First-principles data

| crystal | space group | method | birefringence magnitude | index of refraction | expt. |
|---|---|---|---|---|---|
| Ba3W2O9 | R-3c | r2SCAN, of the electrons alone, at long wavelengths | 0.026 | 1.978 | - |
| NaScTi2O6 | P21/m | PBE0, of the electrons alone, at long wavelengths | 0.404 | 1.871 | - |
| BaSrScTaO6 | I-4 | r2SCAN, of the electrons alone, at long wavelengths | 0.010 | 2.104 | - |
| NaLuO2 | R-3m | HSE06, of the electrons alone, at long wavelengths | 0.183 | 1.800 | - |
| TaO(PO4) | Cc | r2SCAN, of the electrons alone, at long wavelengths | 0.282 | 1.919 | - |
| GaVO4 | P3121 | r2SCAN, of the electrons alone, at long wavelengths | 0.024 | 1.804 | - |
| BaCdGeS4 | Fdd2 | r2SCAN, of the electrons alone, at long wavelengths | 0.199 | 2.197 | - |
| La2MgO4 | Pbcm | r2SCAN, of the electrons alone, at long wavelengths | 0.061 | 2.058 | - |
| TiTa2O7 | C2/m | r2SCAN+U, of the electrons alone, at long wavelengths | 0.081 | 2.164 | TiTa2O7 (alloy, C2/m): refractive index 2.29 (at 589 nm, spectroscopic ellipsometry) |
| Ti2PoO6 | C2 | r2SCANh, of the electrons alone, at long wavelengths | 0.058 | 2.392 | - |
| Li2Ag3ReO6 | C2/m | HSE06, of the electrons alone, at long wavelengths | 0.259 | 2.484 | - |
| ZnAl2GeN4 | I-42m | r2SCAN, of the electrons alone, at long wavelengths | 0.003 | 2.204 | - |
| NiHfO3 | R3c | HSE06, on the structure from r2SCAN+U, of the electrons alone, at long wavelengths | 0.021 | 2.070 | - |
| Ba2LaAgTi4O12 | Amm2 | r2SCANh, of the electrons alone, at long wavelengths | 0.082 | 2.326 | - |
| InSb2S4I | C2/m | r2SCAN, of the electrons alone, at long wavelengths | 0.546 | 3.165 | - |
| pseudobrookite Sc2TiO5 | - | r2SCAN, of the electrons alone, at long wavelengths | 0.065 | 2.107 | - |
| LiCuTiO3 | R3c | HSE06, of the electrons alone, at long wavelengths | 0.126 | 2.326 | - |
| Bi2ZnTiO6 | R3 | HSE06, of the electrons alone, at long wavelengths | 0.120 | 2.323 | - |
| HfSi | F-43m | HSE06+D3, of the electrons alone, at long wavelengths | 0.000 | 4.193 | - |
| ordered Hf0.5Ti0.5O2 | P2/c | r2SCAN, of the electrons alone, at long wavelengths | 0.131 | 2.324 | Hf0.5Ti0.5O2 (orthorhombic, Pbcn): refractive index 2.2 (film, at 550 nm, annealed, XPS Hf:Ti 0.38:0.62) |
| Ba3SiO | P63/m | r2SCAN, of the electrons alone, at long wavelengths | 0.556 | 3.464 | - |
| tetragonal CsReO4 | I41/a | PBE0, of the electrons alone, at long wavelengths | 0.004 | 1.552 | - |
| ordered BeSiAs0.5P1.5 | C2 | r2SCANh, of the electrons alone, at long wavelengths | 0.026 | 2.921 | - |
| orthorhombic MgSiN2 | Pna21 | r2SCAN, of the electrons alone, at long wavelengths | 0.030 | 2.018 | - |